HfSiO4 (Cmmm, #65) | DFT-PBE | volume: 10.4 Å³ per atom [lab value: HfSiO4 (I41/amd): volume = 10.73 Å³/atom (diffraction)]
4H-SiC (P63mc), (10-10) surface, 8.0 Å film, hydrogen-capped | BLYP | IP: 4.88 eV
nickel ruthenium silicide (NiRu3Si8) (Pm-3m, #221) | PET-OMat-S (machine-learned potential) | B0: 160 GPa
LaB12 (Fm-3m), (001) surface, 11.4 Å film | PBE+D3 | surface energy γ: 3.62 J/m²
AgHF2 (R-3m, #166), neutral Ag vacancy (V_Ag), 52-atom host supercell, chemical potentials taken from the elemental phases | SevenNet-l3i5+D3(BJ) (machine-learned potential) | defect formation enthalpy ΔHf: 0.33 eV
ordered Ga0.6Al0.4P0.6As0.4(100) (Imm2, #44), 7.8 Å slab | DFT-PBE (remark: doubtful: it includes the strain energy of another functional's geometry) | surface energy γ: 0.75 J/m²
beta-Ge3N4(0001) (P63/m, #176), 4.7 Å slab | PET-OMAD-S (machine-learned potential) | surface energy γ: 2.17 J/m²
Sb2Te3 (R-3m), Si substituting for Sb, 1 in 14 | PBE+D3(BJ) | theoretical energy gap between occupied and unoccupied states: 0.000 eV
BAl2P2As(100) (Imm2, #44), 3.7 Å slab | SCAN | IP: 5.98 eV
α-cristobalite SiO2(101), 8.0 Å slab | DFT-PBE | E_vac − E_CBM: 3.01 eV [lab value: SiO2 (amorphous): electron affinity = 0.9 eV (300 K, approximate)]
ordered Mg0.25Cd0.25Zn0.5O (Pm, #6), Al dopant on a Zn site (Al_Zn) (site 1 of 2), 1 in every 8 substituted | DFT (LDA) | theoretical largest eigenvalue gap in the neighborhood of the Fermi level: 0.889 eV | theoretical energy gap between occupied and unoccupied states: 0.000 eV
Sn3Ge3P7N (P-6) | MACE-MPA-0 (machine-learned potential) (remark: doubtful: the cell and its end members may not have kept one structure) | mixing enthalpy with respect to P-6 Sn3Ge3N8 and P-6 Sn3Ge3P8: -10.96 meV per atom
corundum-type In2O3(0001), 7.4 Å slab | revPBE | IP: 6.28 eV [lab value: In2O3 (Ia-3): ionisation energy = 8.15 eV]
BaSr3 (Fm-3m) | DFT-r2SCAN | a-axis lattice constant: 9.748 Å
HfMoN2 (P-6m2), (11-20) surface, 5.9 Å film | DFT-PBEsol | mean NN distance: 2.075 Å | extent of the slab's atomic coordinates along the surface normal: 4.521 Å | separation of the closest pair of atoms: 1.999 Å
ordered Ba0.5Sr0.5NbO3 (Fm-3m, #225) | DFT-PBEsol | mass density: 6.361 g cm⁻³ | mean NN distance: 2.190 Å | a-axis lattice constant: 8.088 Å | average distance d_avg from Sr to the 12 nearest atoms: 2.860 Å | average distance d_avg from Ba to the 12 nearest atoms: 2.860 Å